DFT results

According to MACE-MPA-0 (machine-learned potential), 2H-silver nickelate (space group P6$_{3}$/mmc, No. 194) has a volume of 11.9 Å³ per atom. As measured, AgNiO2 (R-3m) has a volume of 11.45 Å³/atom (diffraction).
According to DFT (PBEsol), HfZrTiN$_{3}$ (space group P3m1, No. 156) (+2.4% uniaxial strain parallel to [11-20]) has a volume of 11.0 Å³ per atom.
According to EAM (force field), AlCu (space group P-1, No. 2) has a volume of 13.4 Å³ per atom. In the lab, AlCu (C2/m) shows a volume of 14.03 Å³/atom (diffraction).
According to DFT (PBEsol), Hf$_{6}$C$_{5}$ (space group C2/m, No. 12) (+1.6% (001) biaxial strain) has a volume of 13.7 Å³ per atom.
At the PET-OMat-S (machine-learned potential) level, BaTiSi$_{3}$O$_{9}$ (space group P-6c2, No. 188) (+0.5% (10-10) biaxial strain) shows a volume of 13.9 Å³ per atom. Experimentally, unstrained BaTiSi3O9 (P-6c2) has a volume of 13.31 Å³/atom (diffraction).
At the DFT (PBE) level, Mg$_{2}$Zn$_{2}$S$_{3}$Se (space group Pm, No. 6) shows a volume of 22.5 Å³ per atom.
According to DFT (PBE), Ti$_{2}$Mo$_{5}$CrN$_{8}$ (space group P3m1, No. 156) (+2% (0001) biaxial strain) has a volume of 10.1 Å³ per atom.
At the SevenNet-0 (machine-learned potential) level, HfTaWN3 (space group Imm2) (remark: doubtful: it relaxed to a cell whose proportions differ from the given one's by over 8%) shows a volume of 10.9 Å³ per atom.
At the rigid-ion Morse (force field) level, GeSiO$_{4}$ (space group P321, No. 150) shows a volume of 18.2 Å³ per atom.
At the DFT (r2SCAN) level, InGaO$_{3}$ (space group C2/m, No. 12) (external pressure of 8 GPa) shows a volume of 11.0 Å³ per atom. In the lab, InGaO3 (P63/mmc) at ambient pressure shows a volume of 11.42 Å³/atom (diffraction).
According to DFT (PBEsol), TiRuNiIr (space group P4mm, No. 99) has a volume of 13.3 Å³ per atom.
At the DFT (PBE) level, SnGe (space group P6$_{3}$mc, No. 186) (+1.6% uniaxial strain parallel to [11-20]) shows a volume of 30.3 Å³ per atom.
According to DFT (PBEsol), hafnium silicate (space group F-43m, No. 216) (remark: doubtful) has a volume of 23.1 Å³ per atom. Experiment gives HfSiO4 (I41/amd) a volume of 10.73 Å³/atom (diffraction).
According to rigid-ion Morse (force field), barium stannate (space group R-3c, No. 167) has a volume of 14.0 Å³ per atom. Experiment gives BaSnO3 (Pm-3m) a volume of 13.87 Å³/atom (diffraction).
At the SevenNet-l3i5 (machine-learned potential) level, Ba2CoTaO6 (space group P4/mmm) shows a volume of 13.8 Å³ per atom.
According to optB88-vdW, SnSi3C2Ge2 (space group Pm) has a volume of 16.3 Å³ per atom.
According to PBE+SOC, CaCdAsI (space group Pmm2) has a volume of 39.6 Å³ per atom.
At the GFN1-xTB (tight binding) level, rock-salt VC (space group Fm-3m) shows a volume of 8.8 Å³ per atom. Experiment gives VC (Fm-3m) a volume of 9.14 Å³/atom (diffraction).
According to DFT (PBEsol), Ba$_{3}$HfNb$_{2}$O$_{9}$ (space group P4/mmm, No. 123) (external pressure of 3 GPa) has a volume of 13.6 Å³ per atom.
At the DFT (PBEsol) level, TaNb$_{5}$N$_{6}$ (space group C2/m, No. 12) (-1% (001) biaxial strain) shows a volume of 10.4 Å³ per atom.
According to DFT (PBEsol), Ca2TiZrO6 (space group P4/mmm) (at 4 GPa) has a volume of 12.3 Å³ per atom.
According to rigid-ion Morse (force field), CaZnO$_{2}$ (space group P3m1, No. 156) (-4.5% (11-20) biaxial strain) has a volume of 14.8 Å³ per atom.
At the DFT (r2SCAN) level, Sr$_{2}$TiSnO$_{6}$ (space group P4/mmm, No. 123) shows a volume of 12.7 Å³ per atom.
At the DFT (PBEsol) level, MgCdSn2O6 (space group R3) shows a volume of 12.1 Å³ per atom.